| Formula | Space group | Case | Method | Result | experiment |
|---|---|---|---|---|---|
| In2SeS | Pmn21 | - | r2SCAN+D3(BJ)-ATM | E$_f$ -0.7 eV atom⁻¹ | - |
| (001) scandium orthoaluminate surface | C2/m, No. 12 | 6.4 Å film | SevenNet-0 (machine-learned potential) | γ$_{surf}$ 0.9 J/m² | - |
| hexagonal perovskite rubidium nickel trichloride | - | - | MACE-MPA-0+D3(BJ) (machine-learned potential) | V/N 25 Å^3/atom | volume = 24.74 Å³/atom (diffraction) |
| MoNbS$_6$W | Cm, No. 8 | 2D sheet, 2 layers | r2SCAN+rVV10 | calculated band gap 0.0 eV | - |
| (100) MnP-type nickel monosilicide surface | Pnma, No. 62 | 5.1 Å film | LDA | calculated band gap 0.0 eV | bulk NiSi (Pnma): band gap = 0 eV (a metal, no gap) |
| Tl4Al4P4Sb3As | P3m1 | - | PET-MAD-S 1.6 (machine-learned potential) | maximum phonon frequency at Γ (simulation cell) 342.7 cm-1 | - |
| HfO$_8$Sn$_3$ | Pmmm, No. 47 | neutral O vacancy ($\mathrm{V_{O}}$) (site 2 of 4), 24-atom cell, from the pure elements | r2SCAN | defect formation energy 4.7 eV | - |
| (11-20) AlN$_3$ScY surface | P3m1, No. 156 | 8.0 Å film | r2SCAN | EA 2.2 eV | - |